Formula & Symmetry & Case & Theory & Remark & Result & experimental value \\
\hline
SnSi2O6 & C2 & at 3 GPa & WC & - & average electron effective mass 0.51 m0 & - \\
lanthanum disilicate & P21/m & - & DFT-PBEsol & - & formation energy -3.26 eV atom⁻¹ & - \\
NiPt & Imm2 & - & rSCAN & - & mean density of states in a window of roughly ±0.2 eV centred on EF 0.998 states/eV per atom; spin polarization near EF -62.50 %; largest atomic spin magnetic moment 0.940 μ_B & Ni0.5Pt0.5 (alloy, Fm-3m): ordered moment 0.28 μB (for Ni, magnetic diffuse neutron scattering) \\
CsCl-type LiAg & Pm-3m & - & DFT-PBEsol & doubtful & avg. Fermi velocity vF 10.11 10⁵ m/s & - \\
cubic niobium monocarbide & - & - & PW91 & - & mean density of states in a window of roughly ±0.2 eV centred on EF 0.375 states/eV per atom; avg. Fermi velocity vF 7.964 10⁵ m/s & - \\
ordered PbTe0.5S0.5 & R-3m & +1% uniaxial strain along [11-20] & DFT-PBE & - & E(ε) − E(0) 0.513 meV/atom; uniaxial tensile stress (negative in compression) 0.525 GPa & - \\
K2NiF4-type strontium orthotitanate & - & - & DFT-PBE & - & atomic volume 14.0 Å³ per atom & volume 13.58 Å³/atom (diffraction) \\
elpasolite Rb2NaInF6 & - & - & DFT (r2SCAN) & - & average electron effective mass 0.58 m0 & - \\
KLaTi2O6 & Fm-3m & - & PET-MAD-S 1.6 (machine-learned potential) & doubtful & energy relative to the ordered Amm2 structure 43.88 meV/atom & - \\
RhIrO4 & Pmn21 & +2.25% uniaxial strain along [100], other dimensions held & DFT-PBE & - & calculated band gap 0.00 eV & - \\
ScIn3O6 & R-3 & - & WC & doubtful: it includes the strain energy of another functional's geometry & energy relative to the ordered R3 structure -7.248 meV/atom & - \\
B7N6P & I-4m2 & +0.75% biaxial strain in the (001) plane & PET-OMAD-S (machine-learned potential) & - & E(ε) − E(0) 1.437 meV/atom; ⟨σ∥⟩ (tension positive) 4.664 GPa & - \\